DFT results

Crystal & Space group & Case & experimental value & Functional & Remark & Result \\
\hline
SrAgBi & P63mc & - & SrAgBi (P63/mmc): volume 29.10 Å³/atom (diffraction) & HISS & - & average volume per atom 30.0 Å^3/atom \\
Zr3SeTe5 & P3m1 & -0.8% biaxial strain in the (0001) plane & - & rVV10 & without LO-TO splitting & maximum zone-center phonon frequency (no LO-TO splitting) 220 1/cm \\
MgIr$_{3}$ & Imm2 & - & - & HSE06 hybrid DFT & - & density of states N(E) averaged over approximately E$_{F}$ ± 0.2 eV 0.351 states/eV per atom; ⟨v$_{F}$⟩ 7.183 10⁵ m/s; polycrystalline shear modulus in the Voigt-Reuss-Hill approximation 145.1 GPa; Hill Young's modulus E$_{H}$ 371.5 GPa; VRH Poisson's ratio 0.280; longitudinal sound speed in the polycrystalline material 5.200 km s⁻¹ \\
magnesium metagermanate ilmenite & - & [0001] axis strained uniaxially by -2% & unstrained MgGeO3 (R-3): highest zone-centre phonon 722 cm⁻¹ (powder, Raman and infrared spectroscopy) & r2SCAN meta-GGA & without LO-TO splitting & maximum zone-center phonon frequency (no LO-TO splitting) 725 1/cm \\
MgAuCuGa & F-43m & - & - & rVV10+SOC & - & density of states N(E) averaged over approximately E$_{F}$ ± 0.2 eV 0.251 states/eV per atom; ⟨v$_{F}$⟩ 11.07 10⁵ m/s; elastic tensor component C$_{11}$ 83.06 GPa; elastic tensor component C$_{12}$ 84.59 GPa; elastic tensor component C$_{44}$ 31.56 GPa \\
HfZrRu$_{2}$Sb$_{2}$ & P-4m2 & - & - & DFT (PBEsol) & - & B$_{0}$ 153 GPa \\
Mg$_{2}$Cd$_{2}$Sn$_{2}$Se$_{5}$S & Cm & - & - & DFT (PBEsol) & - & polycrystalline shear modulus in the Voigt-Reuss-Hill approximation 29.25 GPa; Hill Young's modulus E$_{H}$ 76.24 GPa; highest zone-center phonon frequency of the computed cell 251.4 1/cm; alloy formation enthalpy from the P3m1 parent compounds MgCdSnS$_{3}$ and MgCdSnSe$_{3}$ 2.699 meV per atom; VRH Poisson's ratio 0.303; longitudinal sound speed in the polycrystalline material 4.252 km s⁻¹ \\
YCo2Ge2 & I4/mmm & - & - & DFT (PBEsol) & - & average volume per atom 15.2 Å^3/atom \\
Pt$_{5}$Au & P4/mmm & ε$_{biax}$ = -1.2% in the (001) plane & - & HSE06 hybrid DFT & doubtful & strain energy 3.080 meV per atom \\
GaAl$_{2}$BAs$_{4}$ & P3m1 & - & - & DFT-LDA & - & average volume per atom 20.1 Å^3/atom \\
Sc$_{3}$Zn$_{2}$Cd & P4/mmm & lattice fixed to that of Sc$_{3}$Zn$_{2}$In & - & HSE06 hybrid DFT & - & computed band gap E$_{g}$ 0.00 eV \\
BaCu & Cmcm & - & - & N12 & - & density of states N(E) averaged over approximately E$_{F}$ ± 0.2 eV 0.720 states/eV per atom; ⟨v$_{F}$⟩ 4.143 10⁵ m/s \\
Rb2ZrCl2Br4 & C2/m & on the lattice of Rb2TiCl2Br4 & - & r2SCAN meta-GGA & - & computed min. direct gap 3.220 eV \\
Ba2MgSbO6 & Fm-3m & - & - & SevenNet-0 (machine-learned potential) & - & B$_{0}$ 104 GPa \\
NiSn & P6$_{3}$/mmc & - & - & HISS & without LO-TO splitting & maximum zone-center phonon frequency (no LO-TO splitting) 274 1/cm \\
MgB$_{2}$C$_{2}$ & Pnnm & at 5 gigapascals & - & HSE06 hybrid DFT & - & computed min. direct gap 2.612 eV \\